Compound & Symmetry & Case & experiment & Functional & Remark & Result \\
\hline
ordered GeS0.25Te0.75 & Cm & - & - & RPBE & doubtful: it includes the strain energy of another functional's geometry & heat of formation -0.09 eV per atom \\
titanium vanadium cobalt silicide (TiVCo2Si2) & P21/m & (010) surface plane, t_film = 7.2 Å & - & DFT (PBE) & doubtful: it includes the strain energy of another functional's geometry & γ_surf 2.73 J m⁻² \\
Ag & Fm-3m & - & volume = 16.87 Å³/atom (diffraction) & revPBE & - & atomic volume 18.5 A^3/atom \\
lithium titanium fluoride (Li2TiF6) & P42/mnm & (001) surface plane, t_film = 13.4 Å & - & DFT (PBEsol) & - & calculated bandgap 4.72 eV \\
cadmium manganese selenide (CdMn3Se4) & P3m1 & +2.4% biaxial strain in the (0001) plane & - & PW91 & - & largest local spin magnetic moment μ_spin 4.667 Bohr magnetons \\
lutetium gallium aluminum oxide (LuGaAl6O12) & R3 & - & - & MACE-MPA-0 (machine-learned potential) & - & heat of formation -3.05 eV per atom \\
ordered PtSTe0.25Se0.75 & - & sheet & - & HSE03 & - & calculated largest gap near E_F 1.816 eV; calculated E_LUMO − E_HOMO 1.816 eV \\
gallium aluminum arsenide (Ga2AlAs3) & P3m1 & (11-20) surface plane, t_film = 8.0 Å & - & DFT (LDA) & - & conduction band minimum below the vacuum level 4.16 eV \\
gallium telluride (GaTe) & - & V_Ga (q = 0) center (site 3 of 3) in a sheet, 36 atoms per supercell & - & HSE03 & doubtful & conduction band minimum below the vacuum level 4.95 eV \\
zirconium oxide (ZrO2) & P42/nmc & (100) surface plane, t_film = 10.7 Å & bulk ZrO2 (tetragonal, P42/nmc): band gap = 5.8 eV & HSE06@PBE & - & calculated bandgap 5.35 eV \\
ordered AlP0.25As0.75 & Cm & - & - & DFT (PBE) & - & calculated minimum direct band gap 1.760 eV \\
PdNi intermetallic & R-3m & (11-20) surface plane, t_film = 6.6 Å & - & DFT (PBEsol) & - & mean NN distance 2.479 angstrom; slab thickness between the outermost nuclei 5.323 angstrom; separation of the closest pair of atoms 2.369 angstrom \\